Computed values

As measured, unstrained MnGeO3 (R-3) has an ordered moment of 4.6 μB (for Mn, 4.2 K, time-of-flight neutron powder diffraction). Calculations on MnGeO$_{3}$ ilmenite (-1.5% (0001) biaxial strain, out-of-plane dimension fixed) with PBEsol+U yield a largest local spin magnetic moment μ$_{spin}$ of 4.598 Bohr magnetons.
Calculations on SrCa2NP (P4/mmm) with HSE06 yield a theoretical VBM–CBM gap of 1.2 eV.
Calculations on Al1 Mo1 Pt1 (Cmmm, No. 65) with SevenNet-l3i5 (machine-learned potential) (remark: doubtful: it relaxed to a cell whose proportions differ from the given one's by over 8%) yield a V/N of 15 Å³/atom.
With r2SCAN, we obtain for Hg2 Pb3 S4 Te1 (R3m, No. 160) (at 6 GPa) a V/N of 24 Å³/atom.
Calculations on Hf2NbWC4 (C2/m) with PBEsol yield an electronic DOS in a window of about ±0.2 eV centered on the Fermi energy of 0.315 states/eV per atom.
With PBEsol, we obtain for Cr1 Zr5 (Cmmm, No. 65) (remark: doubtful: it relaxed to a cell whose proportions differ from the given one's by over 8%) a V/N of 20 Å³/atom.
With rev-vdW-DF2, we obtain for Br1 I2 In1 (P$\bar{1}$, No. 2) (at 4 GPa) a V/N of 32 Å³/atom.
With r2SCAN, we obtain for Mn1 Mo7 (P4/mmm, No. 123) ((100) in-plane biaxial strain of -0.8%) a total magnetic moment per atom of 0.3 μ_B/atom.
With PBEsol, we obtain for Bi2SO5 (P1) an enthalpy of formation of -1.3 eV per atom.
Calculations on Cu6 Ir1 (R$\bar{3}$m, No. 166) with PET-MAD-S 1.6 (machine-learned potential) yield a V/N of 12 Å³/atom.
Calculations on Fe3 Ta2 Zr1 (P4/mmm, No. 123) (alternating spin-up and spin-down (100) planes) with HSE06 yield a V/N of 16 Å³/atom.
Calculations on W8Pt (I4/mmm) with LDA yield an electronic DOS in a window of about ±0.2 eV centered on the Fermi energy of 0.808 states/eV per atom.
Calculations on As1 Cu1 S2 (R3m, No. 160) with PBEsol yield a theoretical VBM–CBM gap of 0.4 eV.
With PET-OMAD-S (machine-learned potential), we obtain for Ba2 Se4 Tc1 (I4/mmm, No. 139) ((100) in-plane biaxial strain of +1.2%) a V/N of 28 Å³/atom.
Calculations on Hg3 S1 Te2 (Imm2, No. 44) with r2SCAN yield an isotropic shear modulus μ (Hill approximation) of 13.95 GPa, a Young's modulus (Voigt–Reuss–Hill average) of 37.90 GPa, a Hill-averaged Poisson ratio of 0.358, a longitudinal sound velocity v$_{l}$ (polycrystalline) of 2.873 km/s, a polycrystalline shear wave velocity of 1.351 km/s and a Debye temperature Θ$_{D}$ from the average sound velocity of 142.3 K.
With v2-sregTM, we obtain for Co2Ni9As (P4/mmm) a theoretical VBM–CBM gap of 0.0 eV.
With r2SCAN, we obtain for Ba1 Si2 (P4$_{3}$32, No. 212) ((001) in-plane biaxial strain of +0.75%) a strain energy per atom of 0.846 meV/atom and a ⟨σ$_{∥}$⟩ (tension positive) of 0.756 GPa.
With WC, we obtain for Cd1 Cu2 S4 Sn1 (Ama2, No. 40) (remark: doubtful: it includes the strain energy of another functional's geometry) a ΔE relative to the I$\bar{4}$2m configuration of 71.57 meV/atom.
Experiment gives C2H4N4 (Cc) a volume of 10.35 Å³/atom (296 K, diffraction). With rVV10, we obtain for C$_{2}$H$_{4}$N$_{4}$ (Cc, No. 9) a V/N of 10 Å³/atom.
Calculations on Mg4 O7 Zn3 (R3m, No. 160) with PBEsol yield a V/N of 10 Å³/atom.
With MACE-MPA-0 (machine-learned potential), we obtain for Co7 Ge6 Zr4 (Im$\bar{3}$m, No. 229) an enthalpy of formation of -0.6 eV per atom.
With PET-OMAD-S (machine-learned potential), we obtain for C1 Hf4 Mg2 N1 (P$\bar{3}$m1, No. 164) an enthalpy of formation of -0.7 eV per atom.
Calculations on orthorhombic ZnGeN$_{2}$ (Pna2$_{1}$, No. 33) with mBJ yield an effective mass of electrons of 0.25 m₀.
With HSE06, we obtain for Al2 Fe9 Pt1 (P$\bar{3}$m1, No. 164) a theoretical VBM–CBM gap of 0.0 eV.